DFT results

formula; symmetry; system; theory; remark; result; measured
tantalum digermanide (TaGe2); Pnma; under uniaxial strain of +1.5% in the [100] direction; PET-OMAD-S (machine-learned potential); -; "energy relative to the unstrained cell 2.248 meV/atom; uniaxial stress, positive in tension 2.887 GPa"; -
CsGeSbBr6; P312; -; r2SCAN; -; "shear modulus (Hill average) 3.73 GPa; Young's modulus (Hill average) 10.15 GPa; elastic constant C11 20.74 GPa; elastic constant C12 12.55 GPa; elastic constant C13 9.26 GPa"; -
ordered MgS0.25Se0.5Te0.25; C2; -; DD-r2SCANH; -; calculated band gap 4.00 eV; -
intermetallic WFe2Pt; I-4m2; -; TASK; -; "density of states within about 0.2 eV of the Fermi level 0.571 states/eV per atom; mean Fermi velocity 3.180 10⁵ m/s; spin polarisation near the Fermi level -23.13 %; largest spin moment on one atom 2.739 μB"; -
GeH4; Cmcm; -; rev-vdW-DF2; -; volume 8.8 Å³ per atom; -
intermetallic Pd4AuIn; C2/m; ε_biax = +1.6% in the (001) plane; PBEsol; -; volume 15.8 Å³ per atom; -
ordered Mg0.125Cd0.5Zn0.375Se; P3m1; at the lattice parameters of MgCd4Zn3S8; HSE06; -; calculated band gap 1.98 eV; -
Nb4MnCrB4 (niobium manganese chromium boride); P4/m; -; rev-vdW-DF2; -; volume 11.3 Å³ per atom; -
InAl3Sb4; Fmmm; -; PBEsol; -; "density 5.837 g/cm³; mean distance to the nearest neighbour 2.852 Å; lattice constant a 8.014 Å; lattice constant b 8.374 Å; lattice constant c 11.58 Å; mean distance from the Sb site to its 6 nearest neighbours 2.897 Å"; -
La3Li2Sn2; Immm; +1.2% biaxial strain in the (001) plane; AM05; -; density of states within about 0.2 eV of the Fermi level 0.997 states/eV per atom; -
RuGe (ruthenium germanide); P63/mmc; initialized in the NiAs-type phase; MS2; -; calculated band gap 0.00 eV; RuGe (B20 cubic, P213): band gap 0.15 eV (ceramic, electrical resistivity)
MnPd2Al4; R-3m; spins alternating (10-11) planes; PBEsol; -; calculated band gap 0.00 eV; -
BaBi2Al2O7 (barium bismuth aluminum oxide); R32; -; HSE06; -; "lattice constant a 5.525 Å; lattice constant c 24.26 Å; density 5.604 g/cm³; mean distance to the nearest neighbour 1.891 Å"; -
Ta3Sb; Pm-3n; -; LAK; doubtful: the average over energy may be far from the value at the Fermi level itself, and can even change the other way; density of states within about 0.2 eV of the Fermi level 0.333 states/eV per atom; -
C4H4N8O2; P21/c; +1.2% uniaxial strain along [001]; HISS; doubtful; hole mass (harmonic mean over directions) 3.691 m_e; -
intermetallic Co2AgCu; R-3m; moments aligned ↑↑↓↓; PBEsol; -; mean distance to the nearest neighbour 2.520 Å; -